Simulation summary

Cd5ZnTe6 (P31m), (10-10) surface, 6.8 Å film | hybrid DFT (HSE06) | theoretical smallest direct gap: 2.565 eV
B1 Hf4 N2 (Cmcm), point defect $\mathrm{S_{N}}$, 1 in 12 | DFT (r2SCAN) | density of states within about 0.4 eV of the Fermi level: 0.334 states/eV per atom
intermetallic In$_5$Sn$_6$ (C2/m), (110) face, 16.2 Å film | DFT-LDA (remark: doubtful: it includes the strain energy of another functional's geometry) | surface energy: 0.5 J/m2
intermetallic SrCu, thin (11$\bar{2}$0)-oriented layer, about 8 Å thick, with Au for the outermost Cu | HSEsol | theoretical band gap: 0.0 eV
HgCd$_3$S$_4$ (mercury cadmium sulfide) (Amm2) | Stillinger-Weber (force field) | volume: 25 Å³/atom
FeB (Cmcm), Sb substituting for Fe, 1 in 12 | N12 | density of states within about 0.4 eV of the Fermi level: 0.796 states/eV per atom | spin polarisation near the Fermi level: -42.97 % | net spin moment of the cell: 12.62 μB | largest spin moment on one atom: 1.410 μB
Mg$_2$Pb$_2$SnS$_5$ (magnesium lead tin sulfide) (R3m), (11$\bar{2}$0) face, 5.9 Å film | HISS | ionization energy: 5.1 eV
Ge2 O5 Sr1 (C2/c), point defect $\mathrm{In_{Ge}}$ (6-fold site), 1 in 8 | AM05 (remark: doubtful: it includes the strain energy of another functional's geometry) | substitution energy: 2.0 eV
Ba2SrMg (P4/mmm), (110) surface, 18.3 Å film | DFT (r2SCAN) | mean distance to the nearest neighbour: 3.821 Å | distance between the film's outermost nuclei: 15.65 Å | shortest distance between two atoms: 3.608 Å
intermetallic Hf$_2$Au$_3$ (P4/nmm), (100) face, 7.0 Å film | TM (remark: doubtful: it includes the strain energy of another functional's geometry) | surface energy: 2.3 J/m2
Bi4 Se7 Si1 (P$\bar{3}$m1) | r²SCAN+rVV10 | lattice constant a: 4.093 Å | lattice constant c: 22.69 Å
RhPt (P4/nmm), (101) surface, 10.2 Å film | rev-vdW-DF2 | work function: 5.5 eV
BaPt3 (R-3m), (10-10) surface, 3.9 Å film | DFT (PBEsol) | work function: 3.2 eV
intermetallic ScPdNiGa (F$\bar{4}$3m), neutral point defect $\mathrm{Sc_{Pd}}$, 32-atom cell | TASK | density of states within about 0.4 eV of the Fermi level: 0.545 states/eV per atom
SbAlTe3 (P-1) | hybrid DFT (HSE06) (remark: doubtful: it includes the strain energy of another functional's geometry) | formation energy: -0.3 eV/atom
intermetallic Ga$_2$Al$_3$ (R$\bar{3}$m), neutral point defect $\mathrm{Al_{i}}$, 65-atom cell, Al-rich | DFT-LDA (remark: doubtful: it includes the strain energy of another functional's geometry) | formation energy: 1.2 eV
Bi1 Cu1 F2 S1 (Cmcm) | vdW-DF | theoretical widest gap near the Fermi level: 1.804 eV | theoretical gap between filled and empty levels: 1.804 eV
AcZnPO (P4/nmm), (100) surface, 6.1 Å film | HISS | electron affinity: 2.7 eV
ZnGaInO₄ (R3m, rhombohedral), boron dopant on a zinc site, 1 out of 4 | mBEEF (remark: doubtful: it includes the strain energy of another functional's geometry) | substitution energy: 0.3 eV
intermetallic SrMg$_6$Zn$_4$ (P$\bar{6}$m2), point defect $\mathrm{Ca_{Mg}}$ (12-fold site), 1 in 18 | hybrid DFT (HSE06) | density of states within about 0.4 eV of the Fermi level: 0.349 states/eV per atom
intermetallic Ti$_2$TaRu$_3$ (Cmmm), (010) face, 13.0 Å film | DFT (r2SCAN) | mean distance to the nearest neighbour: 2.631 Å | distance between the film's outermost nuclei: 11.15 Å | shortest distance between two atoms: 2.543 Å
beta-ZnP$_2$ (P2$_1$/c), point defect $\mathrm{B_{P}}$ (site 4 of 4), 1 in 16 | hybrid DFT (HSE06) (remark: doubtful: the moment doesn't fit the electron count, so bands are partly filled on this k-mesh) | theoretical widest gap near the Fermi level: 0.765 eV | theoretical gap between filled and empty levels: 0.000 eV | net spin moment of the cell: 1.001 μB | largest spin moment on one atom: 0.191 μB; vs measured: undoped ZnP2 (beta, monoclinic, P21/c): band gap 1.6 eV (exciton optical spectroscopy)
RbIO3 (Pmn21) | hybrid DFT (HSE06) (remark: doubtful: two programs disagree under PBEsol) | formation energy: -0.9 eV/atom
thortveitite-type Sc$_2$Ge$_2$O$_7$ (C2/m), (110) face, 10.3 Å film | hybrid DFT (HSE06) | ionization energy: 8.5 eV